Crystal & Symmetry & System & experimental value & Functional & Remark & Result \\
\hline
TiSn2Si3O12 & P2 & - & - & rigid-ion Morse (force field) & - & aggregate shear-wave velocity VS 2.123 km s⁻¹; Debye temperature from elastic constants 272.5 K \\
O6PbSn2Sr & P4/mmm, No. 123 & - & - & PBEsol & - & volume 13.5 A^3/atom \\
ordered GaAs0.8Sb0.2 & Cm, No. 8 & (010) face, 8.3 Å film & - & PBE & - & ⟨dNN⟩ 2.500 Å; geometric slab thickness excluding atomic radii 7.084 Å; minimum atomic pair distance r_min 2.464 Å \\
rock-salt HfN & Fm-3m, No. 225 & point defect O_N, 1 in 27 & - & PBE & - & unit-cell parameter a 4.535 Å; average bond length at the dopant site (6 nearest neighbors) 2.345 Å; per-atom volume change ΔV/V0 0.096 % \\
α-N4Si3 & - & point defect Vac_N^0 (site 2 of 4), 28-atom cell & - & r2SCAN & - & total spin moment ms of the cell 1 Bohr magnetons; maximum site-projected spin moment 0.112 Bohr magnetons \\
Al4P3Sb & Amm2 & neutral P vacancy (site 1 of 2), 32-atom cell & - & PBE & doubtful & total spin moment ms of the cell 0.040 Bohr magnetons; maximum site-projected spin moment 0.002 Bohr magnetons \\
CoNiSi4 & R-3m & (11-20) surface, 7.5 Å film & - & LDA & - & electron work function 5.15 eV \\
MgCd2Zn2Te5 & R3m & (11-20) surface, 6.7 Å film & - & r2SCAN & - & conduction band minimum below the vacuum level 3.42 eV \\
stishovite (O2Si) & P42/mnm, No. 136 & point defect Bi_Si, 1 in 8 & - & PBE+D4 & doubtful: the moment doesn't fit the electron count, so bands are partly filled on this k-mesh & total spin moment ms of the cell 0.500 Bohr magnetons; maximum site-projected spin moment 0.223 Bohr magnetons \\
CHf2N5Zr4 & C2/m, No. 12 & - & - & PET-MAD-S 1.6 (machine-learned potential) & - & aggregate shear-wave velocity VS 3.939 km s⁻¹; Debye temperature from elastic constants 564.9 K \\
ordered Hf0.5Ti0.5GeSi & F222, No. 22 & - & - & PBEsol & - & volume 15.7 A^3/atom \\
tetragonal FeTe & - & point defect Fe_Te^0, 32-atom cell & - & r²SCAN+rVV10 & - & mean radial displacement of the defect's first coordination shell (positive outward) 0.073 Å; maximum host-atom displacement 0.253 Å \\
Al2CuRu & P4/mmm, No. 123 & (110) face, 4.3 Å film & - & LDA & - & specific surface energy 2.01 J m⁻² \\
AlNiY & P-62m, No. 189 & - & a = 7.045, c = 3.845 Å (hexagonal ZrNiAl type, 300 K, powder XRD) & PBEsol & - & unit-cell parameter a 6.875 Å; lattice constant c 3.868 Å \\
Al2Ba3Si2 & Immm, No. 71 & - & a = 4.204, b = 5.081, c = 19.57 Å (diffraction, on the paper's own axes) & PBEsol & - & unit-cell parameter a 4.264 Å; unit-cell parameter b 5.026 Å; lattice constant c 19.87 Å; density 4.072 g/cm³; ⟨dNN⟩ 2.938 Å; minimum atomic pair distance r_min 2.529 Å \\
Si4TiV & F222, No. 22 & - & - & PET-OMat-S (machine-learned potential) & - & volume 13.5 A^3/atom \\
Si3Ta5 & Fmmm, No. 69 & point defect Vac_Ta^0 (11-fold site), 32-atom cell, Si-rich & - & PET-MAD-S 1.6 (machine-learned potential) & - & defect formation energy 2.15 eV \\
ordered Cd0.25Zn0.75S & P3m1, No. 156 & (11-20) face, 9.8 Å film & - & HSE06@PBE & - & E_vac − E_VBM 6.89 eV \\
cubic Na2S & - & (111) face, 11.3 Å film & - & r2SCAN & - & ⟨dNN⟩ 2.807 Å; geometric slab thickness excluding atomic radii 9.262 Å; minimum atomic pair distance r_min 2.791 Å \\
Al4IrNiPtRu & Pmmm, No. 47 & point defect Zn_Pt, 1 in 4 & - & PBEsol & - & substitution energy 2.02 eV \\
OPaS & F-43m, No. 216 & - & - & PBEsol & - & volume 17.7 A^3/atom \\
ZrSnSe4 & C2/m & sheet, 1 layer & - & LDA & - & electron work function 6.05 eV \\
ZrSnS2Se2 & Pm & - & - & r²SCAN+rVV10 & doubtful: it includes the strain energy of another functional's geometry & ΔEf -1.05 eV atom⁻¹ \\
rhombohedral BiFeO3 & - & - & ordered moment 3.7 μB (perovskite, for Fe, neutron diffraction) & PBE+U & - & maximum site-projected spin moment 4.269 Bohr magnetons \\
Hf2VSe6 & C2/m & - & - & PBE+D3(BJ) & - & ΔEf -1.07 eV atom⁻¹ \\
Ge3SiSn2 & P3m1, No. 156 & (11-20) face, 6.3 Å film, hydrogen-capped & - & LDA & - & E_vac − E_VBM 4.56 eV \\
MgO4SnZn & Imma, No. 74 & point defect Al_Sn, 1 in 4 & - & PBEsol & doubtful & substitution energy -1.88 eV \\
In3PAs2 & P3m1 & (11-20) surface, 8.5 Å film & - & PBEsol & - & specific surface energy 0.56 J m⁻² \\
B82-AlZr2 & - & (11-20) face, 9.7 Å film & - & PBE & - & DOS near EF (about ±0.2 eV) 1.159 states/eV per atom \\
MoSeTe & P-3m1, No. 164 & freestanding sheet, 1 layer & - & HSE06@PBE & doubtful & E_vac − E_VBM 5.60 eV \\
Al7P2As5 & R3m & Mg substituting for Al (site 7 of 7), 1 in 28 & - & PBE & doubtful: the moment doesn't fit the electron count, so bands are partly filled on this k-mesh & total spin moment ms of the cell 0.556 Bohr magnetons; maximum site-projected spin moment 0.064 Bohr magnetons \\
NiPdSi2 & Pmn21, No. 31 & (100) face, 3.4 Å film & - & PBEsol & doubtful: it includes the strain energy of another functional's geometry & specific surface energy 1.61 J m⁻² \\